## CaNa2Cl4 (C2/m)
MACE-MPA-0 (machine-learned potential) results
bulk modulus: 16 GPa

## CsBr (R3m)
DFT (PBEsol) results
bulk modulus: 12 GPa
measured: CsBr (CsCl structure, Pm-3m): bulk modulus 15.93 GPa (293 K, adiabatic, ultrasonic pulse)

## SnSrS2 (P21/m)
r2SCAN meta-GGA results
bulk modulus: 42 GPa

## BeMgSe2 (P-4m2)
PET-OMAD-S (machine-learned potential) results
bulk modulus: 58 GPa

## Sn3CSi6 (Cm)
DFT (PBEsol) results
bulk modulus: 82 GPa

## V3P (Pm-3n)
DFT (PBEsol) results
bulk modulus: 231 GPa

## ordered Mg0.5Cd0.5S0.25Te0.75 (Pmm2)
DFT (PBEsol) results
bulk modulus: 42 GPa

## Pt2HfS5Se (P3m1)
rVV10 results
bulk modulus: 48 GPa

## Ca2SbH (P4/nmm)
DFT (PBEsol) results
bulk modulus: 45 GPa

## Co4Al4SiGe (C2/m)
DFT (PBEsol) results
bulk modulus: 168 GPa

## Au2InScO6 (P2/m)
SevenNet-0 (machine-learned potential) results
bulk modulus: 116 GPa

## Cu2AgRh (Fm-3m)
PET-MAD-S 1.6 (machine-learned potential) results
bulk modulus: 153 GPa

## ordered Hf0.5Zr0.5STe (P-3m1)
rVV10 results
bulk modulus: 32 GPa

## InRh3Mg2 (Cmmm)
HSE06 hybrid DFT results
bulk modulus: 144 GPa

## GaCoIrSc (F-43m)
HSE06 hybrid DFT results
bulk modulus: 187 GPa

## Rh2Pt (I4/mmm)
PET-MAD-S 1.6 (machine-learned potential) results
bulk modulus: 242 GPa
measured: Rh0.66Pt0.33 (fcc solid solution, Fm-3m): bulk modulus 259 GPa (300 K, synchrotron XRD in diamond anvil cell)

## BiSb3SeTe5 (Pm)
PET-OMat-S+D3(BJ) (machine-learned potential) results
bulk modulus: 35 GPa

## Ta3GeAs5 (C2)
DFT (PBEsol) results
bulk modulus: 158 GPa

## Ga2AlK3Sb3H3 (Cm)
DFT (PBEsol) results
bulk modulus: 27 GPa

## Zr3Se2SH3Cl3 (Cm)
rVV10 results
bulk modulus: 44 GPa

## Ga2AuAgBa (Imm2)
DFT (PBEsol) results
bulk modulus: 66 GPa

## CuAgLa2 (Fm-3m)
HSE06 hybrid DFT results
bulk modulus: 51 GPa

## ordered Ga0.2Al0.8P0.4As0.6 (I-4m2)
DFT-LDA results
bulk modulus: 80 GPa

## InSc2Hf6 (Immm)
DFT (PBEsol) results
bulk modulus: 97 GPa